First-principles data

## rhombohedral Sc2GeAt2 (No. 166)
r2SCAN+D3(BJ) results
unit cell dimension a: 4.052 angstrom
unit-cell parameter c: 31.34 angstrom
mass density: 6.513 g/cc
mean nearest-neighbour distance: 2.876 angstrom

## trigonal TlSnSbBr6 (No. 149)
PBEsol results
calculated min. direct gap: 1.796 eV

## monoclinic Cd2Hg2Se3S (No. 6)
HSE06 results
mass density: 6.546 g/cc
mean nearest-neighbour distance: 2.613 angstrom
unit cell dimension a: 6.095 angstrom
lattice parameter b: 4.318 angstrom
unit-cell parameter c: 8.626 angstrom
angle between the a and c axes of the conventional cell: 90.01 degrees

## tetragonal K2ZrPoO6 (No. 123), P4/mmm chemical order, 33% hetero-pairs
MGGAC results
density of states within about 0.4 eV of the Fermi energy: 0.216 states/eV per atom

## EuPtAl2 (R3m)
MACE-MPA-0 (machine-learned potential) results
θ_D from elastic constants: 256.7 K

## La2Y2PtCu3 (Pmm2), Pmm2 order with 50% unlike pairs
HSE06 results
density of states within about 0.4 eV of the Fermi energy: 0.682 states/eV per atom

## disodium sulfate-III
PBEsol results
average volume per atom: 12 Å3/atom
lab value: volume 12.57 Å³/atom (diffraction)

## monoclinic C8H18N2Te4 (No. 12)
HSE06+D3 results
mass density: 2.428 g/cc
mean nearest-neighbour distance: 1.227 angstrom
unit cell dimension a: 15.46 angstrom
lattice parameter b: 7.742 angstrom
unit-cell parameter c: 7.462 angstrom
angle between the a and c axes of the conventional cell: 92.40 degrees

## rhombohedral Nb3Ru4In (No. 166)
PBEsol results
lowest q = 0 optical phonon frequency ν_opt (minus sign if imaginary): 91.63 cm^-1

## ZrMo2SiC4 (P3m1)
MACE-MPA-0 (machine-learned potential) results
average volume per atom: 13 Å3/atom

## hexagonal Mg2CoAl (No. 194)
RPA@r2SCAN results
E_form: 0.0 eV/atom

## rock-salt yttrium monoarsenide (No. 225)
r²SCAN results
mass density: 5.504 g/cc
mean nearest-neighbour distance: 2.913 angstrom
unit cell dimension a: 5.826 angstrom
average nearest-neighbor distance at the 6-coordinate As site: 2.913 angstrom
lab value: density 5.59 g/cm³ (cubic), a = 5.786 Å (NaCl type)

## trigonal CoAuCuBi3 (No. 164)
PBEsol results
average volume per atom: 21 Å3/atom

## orthorhombic CBr3F (fluorotribromomethane) (No. 62), at p = 6 GPa
DD-RSH-CAM results
calculated electronic band gap: 5.8 eV

## triclinic C8H9NTe (No. 2)
evGW0@r2SCAN results
calculated min. direct gap: 3.956 eV

## HfRhPb (Pnma), -0.75% uniaxial strain along [100]
PBEsol results
calculated electronic band gap: 0.0 eV

## orthorhombic BaIrGa2 (No. 63)
BEEF-vdW results
remark: doubtful
density of states within about 0.2 eV of the Fermi energy: 0.514 states/eV per atom

## tetragonal TiPd2Co (No. 123)
MACE-MPA-0 (machine-learned potential) results
average volume per atom: 14 Å3/atom

## WCl6 (R-3), at 1.5 GPa
DD-RSH-CAM results
calculated min. direct gap: 3.217 eV

## CuO2 (I41/amd)
r2SCAN+rVV10 results
remark: doubtful: it includes the strain energy of another functional's geometry
relative total energy (Cmcm phase taken as zero): -2.52 meV per atom

## tetragonal CaCuZn2Se4 (No. 121), +2.4% strain applied along the [110] axis
optB86b-vdW results
calculated electronic band gap: 0.0 eV

## monoclinic Na3TaF8 (sodium octafluorotantalate) (No. 15), +2% equibiaxial strain in (100), other strain components zero
HSE06 results
calculated min. direct gap: 7.114 eV

## rhombohedral Mg3Hg4Se2Te5 (No. 160)
BEEF-vdW results
E_form: -0.5 eV/atom

## Sc2PdGa2 (Amm2)
vdW-DF3-opt1 results
density of states within about 0.2 eV of the Fermi energy: 0.686 states/eV per atom